{"formula": "normal spinel magnesium thioindate", "xc": "r2SCAN", "high-frequency dielectric constant ε_∞": 5.61, "minimum optical phonon frequency at q = 0 [1/cm]": 56, "highest optical phonon frequency for q → 0 including the nonanalytic term [1/cm]": 375, "average frequency of the IR-active modes [1/cm]": 225}
{"formula": "NaLaTi2O6", "sg": "R32", "xc": "r2SCAN", "ΔH_f [eV atom⁻¹]": -3.31}
{"formula": "Ag-Ga compound AgGa", "sg": "R-3m", "xc": "PBEsol", "magnetization M [μB per atom]": 0.00}
{"formula": "boron nitride", "sg": "R3m", "xc": "a calculation of effective masses (r2SCAN on HSE06's structure, without spin-orbit coupling)", "average hole effective mass [mₑ]": 0.98, "m*_DOS,e [mₑ]": 0.65, "effective electron mass m_n* in the direction of lowest mass [mₑ]": 0.35, "maximum directional electron effective mass [mₑ]": 0.89, "CB to CB+1 separation ΔE at the CBM k-point [eV]": 5.00, "m*_DOS,h [mₑ]": 5.77}
{"formula": "K2Li2SiSe4", "sg": "C222", "xc": "r2SCAN", "frequency of the highest optical mode at q = 0 neglecting LO–TO splitting [1/cm]": 463, "wavenumber of the most intense Raman band [1/cm]": 216, "Raman scattering efficiency of the strongest peak above 50 cm⁻¹ [10⁻⁹ per cm and steradian]": 487.7, "total Raman dS/dΩ (non-LO modes with ω > 50 cm⁻¹) [10⁻⁹ per cm and steradian]": 963.0, "integrated intensity of the strongest Raman peak relative to the total above 50 cm⁻¹ (LO modes excluded) [%]": 51}
{"formula": "CaHf(BO3)2", "sg": "R-3", "xc": "PBEsol", "computed lowest direct bandgap [eV]": 5.05}
{"formula": "Tl2Te2Br", "sg": "I4/mmm", "xc": "r2SCAN", "ΔH_f [eV atom⁻¹]": -0.49}
{"formula": "Na4Ti11O24", "sg": "C2/m", "xc": "r2SCAN", "remark": "without LO-TO splitting", "top zone-centre optical mode [1/cm]": 1005}
{"formula": "GaGeSiP", "sg": "R3m", "xc": "HSE06", "high-frequency dielectric constant ε_∞": 10.87, "minimum optical phonon frequency at q = 0 [1/cm]": 83, "highest optical phonon frequency for q → 0 including the nonanalytic term [1/cm]": 489}
{"formula": "Sr2SnSeS3", "sg": "Ama2", "xc": "G0W0 with the Bethe-Salpeter equation (from r2SCAN)", "computed G0W0+BSE optical gap [eV]": 3.60, "lowest direct exciton energy (G0W0+BSE) [eV]": 3.63, "computed E_b of the optical-gap exciton [eV]": 0.39}
{"formula": "lanthanum germanide LaGe3", "sg": "R-3m", "xc": "PBEsol", "minimum optical phonon frequency at q = 0 [1/cm]": 42, "frequency of the highest optical mode at q = 0 neglecting LO–TO splitting [1/cm]": 210, "vibrational frequency of lanthanum moving in phase with its own copies [1/cm]": 111}
{"formula": "Rb2NbO3F", "sg": "Cm", "xc": "PBEsol", "ΔH_f [eV atom⁻¹]": -2.60}
{"formula": "Ca4Ti3O10", "sg": "Pbca", "xc": "r2SCAN", "remark": "without LO-TO splitting", "top zone-centre optical mode [1/cm]": 807}
{"formula": "ThPtPb", "sg": "F-43m", "xc": "HSE06", "computed lowest direct bandgap [eV]": 0.51}
{"formula": "alpha-magnesium dihydride", "xc": "HSE06", "computed lowest direct bandgap [eV]": 5.79}
{"formula": "ZnAlSbSe", "sg": "Pmn21", "xc": "r2SCAN+rVV10", "computed E_g [eV]": 1.22}
{"formula": "lithium mercury iodide Li2HgI4", "sg": "Pmm2", "xc": "HSE06", "magnetization M [μB per atom]": 0.00}
{"formula": "titanium(III) oxide chloride", "sg": "Pmmn", "xc": "r2SCAN", "ΔH_f [eV atom⁻¹]": -2.63, "experiment": "formation enthalpy -184.2 kcal/mol (298 K)"}
{"formula": "antimony(III) bromide", "sg": "P63/mmc", "xc": "HSE06", "computed E_g [eV]": 2.96}
{"formula": "zirconium phosphide Zr3P", "sg": "Pnma", "xc": "PBEsol", "average linear CTE at 300 K from full quasi-harmonic PBEsol calculations [×10⁻⁶ K⁻¹]": 7.5, "PBEsol percentage of the other modes' thermal expansion cancelled at 300 K by phonons that stiffen on expansion [%]": 0.0, "PBEsol-calculated average linear TEC mismatch with a 8 × 10⁻⁶ K⁻¹ target in the range 300–1000 K [×10⁻⁶ K⁻¹]": 0.2}
{"formula": "terbium magnesium nickel hydride TbMgNiH4", "sg": "P213", "xc": "r2SCAN", "ΔH_f [eV atom⁻¹]": -0.41}
{"formula": "Zr-Ni-Cu-Pb compound Zr4Ni3CuPb4", "sg": "P-43m", "xc": "r2SCAN with the coupling to phonons", "γ (r2SCAN) [mJ/(mol K²)]": 10.75}
{"formula": "Rh-Ga compound RhGa3", "sg": "P42/mnm", "xc": "r2SCAN+D4", "mass density [g/cm³]": 7.61, "formation energy with respect to competing phases [meV/atom]": 34, "total density of states (TDOS) at E_F [per eV per atom]": 0.14}
{"formula": "potassium tetrachlorogallate", "sg": "Pnna", "xc": "r2SCAN", "atomic volume [Å³ per atom]": 29.3, "experiment": "KGaCl4 (P21/c): volume 29.23 Å³/atom (297 K, diffraction)"}
{"formula": "NaBaCuO3", "sg": "P2/m", "xc": "r2SCAN+rVV10", "magnetization M [μB per atom]": 0.00}
{"formula": "Pt2Ag3", "sg": "P63/mmc", "xc": "r2SCAN+rVV10", "mass density [g/cm³]": 14.85, "formation energy with respect to competing phases [meV/atom]": 50, "cohesion energy [eV atom⁻¹]": 4.37, "total density of states (TDOS) at E_F [per eV per atom]": 0.46}
{"formula": "Lu-Sn compound LuSn3", "sg": "Pm-3m", "xc": "r2SCAN", "ΔH_f [eV atom⁻¹]": -0.27, "experiment": "formation enthalpy -156.5 kJ/mol (e.m.f.)"}
{"formula": "PbFCl-type zirconium oxide sulfide", "case": "temperature: 300", "xc": "self-consistent phonons (a learned potential corrected by PBEsol, on DFT's structure as the potential relaxed it when warm)", "lowest static phonon frequency in the superlattice at 300 K (SCPH, PBEsol-corrected potential) [1/cm]": 87, "static-limit frequency of the softest cell-doubling zone-boundary mode at 300 K from SCPH with a PBEsol-corrected interatomic potential [1/cm]": 87, "static frequency ω of the lowest-lying q = 0 optical phonon at T = 300 K by SCPH on a PBEsol-corrected potential [1/cm]": 164, "anharmonicity measure σ at 300 K (SCPH, PBEsol-corrected potential)": 0.17, "V_atom (300 K, SCPH, PBEsol-corrected machine-learned force field) [Å³ per atom]": 13.56, "vibrational free energy at 300 K (SCPH, PBEsol-corrected ML potential) [meV/atom]": 32.4, "experiment": "ZrOS (P213): volume 15.40 Å³/atom (diffraction)"}
{"formula": "Ba2PtGa", "sg": "Amm2", "xc": "PBEsol with the coupling to phonons", "linear specific heat coefficient [mJ/(mol K²)]": 18.56}
{"formula": "ScCuH2", "sg": "P4/mmm", "xc": "r2SCAN", "magnetization M [μB per atom]": 0.09}
{"formula": "Ti-Cu-Au compound TiCu4Au", "sg": "F-43m", "xc": "r2SCAN", "atomic volume [Å³ per atom]": 13.1}
{"formula": "MgZr2S3", "sg": "P-3m1", "xc": "r2SCAN", "ΔH_f [eV atom⁻¹]": -1.61}